Computed values

We ran GW (G0W0@PBE) on cubic aluminum antimonide and found that its calculated band-gap energy is 1.82 eV. In the lab, it shows a band gap of 1.6 eV (300 K).

When NaMnAs (space group P4/nmm, tetragonal) is calculated with LDA (remark: doubtful: the gap is so narrow that the bands may be crossed or inverted), the calculated band-gap energy is 0.11 eV.

We ran r²SCAN+D3(BJ) on AuSbS₂ (space group P4mm, tetragonal) (+2.4% uniaxial strain along [110]) and found that its calculated band-gap energy is 0.00 eV.

We ran GGA-PBEsol on Sc₂InN₃ (space group Immm, orthorhombic) and found that its calculated band-gap energy is 1.09 eV.

We ran PBE+D3(BJ) on SnPtS₄ (space group P3̄m1, trigonal) and found that its calculated band-gap energy is 0.59 eV.

When La₂MnAlO₆ (space group P4/mmm, tetragonal) (at 2.5 GPa) is calculated with GGA-PBEsol, the calculated band-gap energy is 0.00 eV.

When Au4BN2Cl (space group P4/mmm) is calculated with GGA-PBE, the calculated band-gap energy is 0.00 eV.

We ran LDA on ordered Ga₀.₅Al₀.₅N (space group P3m1, trigonal) and found that its calculated band-gap energy is 3.09 eV.

When ordered Zr₀.₇₅Ti₀.₂₅Se₂ (space group Pmm2, orthorhombic) is calculated with LDA, the calculated band-gap energy is 0.18 eV.

When NbWTe4 (space group P-6m2) (+2% biaxial strain in the (0001) plane, other dimensions held) is calculated with optB88-vdW, the calculated band-gap energy is 0.00 eV.

When SrPbCl₄ (space group P4/nmm, tetragonal) is calculated with rev-vdW-DF2, the calculated band-gap energy is 3.19 eV.

When MgZn2O3 (space group P3m1) (+2.25% biaxial strain in the (0001) plane, other dimensions held) is calculated with PBE0@PBE, the calculated band-gap energy is 3.51 eV. Measurements on MgZn2O3 (alloy, P63mc) find a band gap of 3.99 eV (film, optical transmission).

When RuNbP2 (space group P3m1) (at 6 GPa) is calculated with GGA-PBEsol, the calculated band-gap energy is 0.00 eV.

When a 2D sheet of zirconium ditelluride (+6% biaxial strain in its plane) is calculated with LDA, the calculated band-gap energy is 0.00 eV.

When TiCrAlC (space group P63mc) is calculated with GGA-PBE, the calculated band-gap energy is 0.00 eV.

We ran HSE06+D3(BJ)-ATM on orthorhombic tridymite (silicon dioxide) (space group C222₁, orthorhombic) (+4.5% uniaxial strain along [010], other dimensions held) and found that its calculated band-gap energy is 7.20 eV. As measured, unstrained SiO2 (quartz, P3121) has a band gap of 9.0 eV (approximate).

We ran PBE+D3(BJ) on BiTe₃ (space group R3m, rhombohedral) and found that its calculated band-gap energy is 0.00 eV.

When wurtzite ZnSe (space group P63mc) is calculated with PBE0, the calculated band-gap energy is 2.94 eV. Experiment gives ZnSe (P63mc) a band gap of 2.87 eV (at 15 K, by transmission spectroscopy, on a single crystal).

We ran PBE0@PBE on BaCdBiF (space group P4/nmm, tetragonal) (+1% uniaxial strain along [001]) and found that its calculated band-gap energy is 1.47 eV.

We ran HSE on a 2D sheet of HfSnSSe₃ (+1.5% biaxial strain in its plane) and found that its calculated band-gap energy is 0.18 eV.

When In₃AlGa₂P₆ (space group P31m, trigonal) is calculated with HSE06@PBE, the calculated band-gap energy is 1.76 eV.

When YLuP4C4 (space group P4/m) is calculated with r²SCAN, the calculated band-gap energy is 0.00 eV.

We ran LDA on Ruddlesden-Popper barium orthostannate (space group I4/mmm, tetragonal) (+3% biaxial strain in the (001) plane) and found that its calculated band-gap energy is 2.39 eV.

We ran GGA-PBE on spinel zinc aluminum selenide and found that its calculated band-gap energy is 1.60 eV. Experimentally, ZnAl2Se4 (I-4) has a band gap of 3.52 eV (13 K, optical energy gap).